Calculated properties

| crystal | symmetry | case | functional | remark | result | observed |
|---|---|---|---|---|---|---|
| K₂In₃ | I4/mmm, no. 139 | - | HSE06 | - | theoretical band gap 0.48 eV | - |
| Cu₂CdHfSe₂Te₂ | Fmm2, no. 42 | - | HSE06 | - | theoretical band gap 1.57 eV | - |
| WAu₇ | Fm-3m, no. 225 | - | r2SCAN | - | polycrystalline longitudinal sound velocity 3.263 km/s; aggregate shear-wave velocity V_S 0.999 km/s; θ_D from the mean sound velocity 130.9 K | - |
| Sn₉Ge₃Si₈ | C2, no. 5 | -1% [001] uniaxial strain | BEEF-vdW | - | strain energy per atom 0.593 meV atom⁻¹; uniaxial stress σ (positive in tension) -0.640 GPa | - |
| 3R-TaS₂ | - | (0001)-plane biaxial strain: +1% | r2SCAN+D3(BJ) | - | (0001) out-of-plane strain -0.244 % | - |
| L12 Fe₃Pt | - | - | optB88-vdW | - | average v_F 2.953 10⁵ m/s; spin polarization around the Fermi energy -53.22 %; largest local spin magnetic moment μ_spin 2.663 μ_B | ordered moment = 2.7 μB (for Fe) |
| Ni₂CuAl₄ | R-3m, no. 166 | - | HSE06 | doubtful: it includes the strain energy of another functional's geometry | heat of formation -0.27 eV atom⁻¹ | - |
| CaLaMg₄Cu₄ | P-1, no. 2 | lattice fixed to that of CaScMg₄Cu₄ | HSE12s | - | theoretical band gap 0.00 eV | - |
| Fe₈Pt₆CoPd | P-1, no. 2 | - | r2SCAN | - | a-axis lattice constant 4.505 Å; unit-cell parameter b 7.125 Å; c-axis lattice parameter 7.148 Å; ρ_calc 13.56 g/cm³; average distance from each atom to its closest neighbor 2.521 Å; shortest Pt–X distance (X in the first shell) 2.524 Å | - |
| CoNiPt₂ | P-6m2, no. 187 | - | SevenNet-l3i5 (machine-learned potential) | - | volume per atom 13.6 Å³ per atom | - |
| Sr3Nb2TiO9 | P-3m1 | - | MACE-MPA-0 (machine-learned potential) | - | Voigt–Reuss–Hill shear modulus 84.08 GPa; Hill-averaged Young's modulus 216.5 GPa; C11 275.6 GPa; C12 109.7 GPa; C13 123.7 GPa; C33 263.8 GPa | - |
| cubic CdS | F-43m, no. 216 | strained +0.75% in shear between [110] and [001] | HSE06 | - | theoretical minimum direct energy gap 2.081 eV; m_h* (harmonic average over directions) 0.369 m_e; strain energy per atom 0.131 meV atom⁻¹; shear stress τ 0.208 GPa | unstrained CdS (P63mc): hole mass = 0.8 m_e (300 K); unstrained CdS (sphalerite, F-43m): band gap = 2.42 eV (298 K) |
| Cd2Zn3Te2O3 | P1 | - | PBEsol | - | incompressibility 80 GPa | - |
| CaB₄O₇ | Cmcm, no. 63 | - | HSE06 | - | theoretical band gap 8.69 eV | - |
| CsICl6 | R-3 | -4.5% biaxial strain in the (0001) plane | HSE06+BSE | - | ground-state direct-exciton binding energy 1.419 eV; E_X (lowest bright state) 2.302 eV; strong optical absorption onset E_onset at 10 μm⁻¹ 2.283 eV | - |
| CsGaCl3 | Pm-3m | - | r2SCAN | - | ρ_calc 3.767 g/cm³; average distance from each atom to its closest neighbor 2.786 Å; a-axis lattice constant 5.145 Å; average distance from the Ga site to its 6 nearest neighbors 2.573 Å | - |
| MgLa₃O | Pm-3m, no. 221 | -2% [001] uniaxial strain | r2SCAN | - | ρ_calc 5.699 g/cm³; average distance from each atom to its closest neighbor 2.753 Å; shortest Mg–X distance (X in the first shell) 3.596 Å; longest Mg–neighbour distance in the first coordination sphere 3.642 Å; avg. transverse strain ε_T 0.532 % | - |
| W₂NbGe₂ | P4/mbm, no. 127 | - | SevenNet-l3i5 (machine-learned potential) | without LO-TO splitting | highest optical phonon frequency at Γ 246 cm⁻¹ | - |
| Ca₂Al₂S₅ | P-3m1, no. 164 | lattice fixed to that of Ca₂Al₂Se₅ | rSCAN | - | m_e* 0.32 m_e | - |
| MgHg₂ZnTe₄ | Pmm2, no. 25 | - | r2SCAN | - | heat of formation -0.49 eV atom⁻¹ | - |
| Li₈Pb | I4/mmm, no. 139 | - | PBEsol | - | ρ_calc 2.486 g/cm³; average distance from each atom to its closest neighbor 2.809 Å; a-axis lattice constant 8.707 Å; c-axis lattice parameter 4.629 Å; average distance from the Pb site to its 12 nearest neighbors 2.967 Å | - |
| MnFe₃Pd₃Ni | Pmm2, no. 25 | (001)-plane biaxial strain: +1.6% | PBEsol+DMFT | - | theoretical band gap 0.00 eV | - |
| PdCuAsO | P4/nmm, no. 129 | (001)-plane biaxial strain: -0.75% | MS-B86bl | - | DOS near E_F (about ±0.2 eV) 0.531 states/eV per atom | - |
| BaTiS3 | P3m1 | - | PBEsol | - | C13 48.16 GPa; C33 89.70 GPa; C44 35.24 GPa; Poisson's ratio (Hill) 0.341; polycrystalline longitudinal sound velocity 4.893 km/s; aggregate shear-wave velocity V_S 2.402 km/s | - |
| Ti₅In₃ | Cmmm, no. 65 | - | PBEsol | - | heat of formation -0.16 eV atom⁻¹ | - |
| Pt₂Pd₂GeSi₃ | Pm, no. 6 | - | LAK | doubtful: it includes the strain energy of another functional's geometry | heat of formation -0.42 eV atom⁻¹ | - |
| Al₂Si₂O₇ | Fd-3m, no. 227 | lattice fixed to that of Sc₂Si₂O₇ | PET-OMat-S (machine-learned potential) | without LO-TO splitting | highest optical phonon frequency at Γ 839 cm⁻¹ | - |
| Ca₁₀N₄SeS₃ | P1, no. 1 | - | HSE06 | - | a-axis lattice constant 6.958 Å; unit-cell parameter b 6.998 Å; c-axis lattice parameter 8.871 Å; ρ_calc 2.779 g/cm³; average distance from each atom to its closest neighbor 2.481 Å | - |
| C₁₅Bi₂O₁₅W₃ | P-1, no. 2 | 1 GPa | r2SCAN+rVV10 | - | longest O–neighbour distance in the first coordination sphere 1.151 Å | - |
| In6CN2 | C2/m | - | PBEsol | - | volume per atom 17.1 Å³ per atom | - |
| CaOsCoC₂ | I-4m2, no. 119 | - | LDA | - | volume per atom 12.5 Å³ per atom | - |
| BaScAuSe₃ | P2₁/m, no. 11 | - | HSE06 | - | theoretical band gap 0.92 eV | - |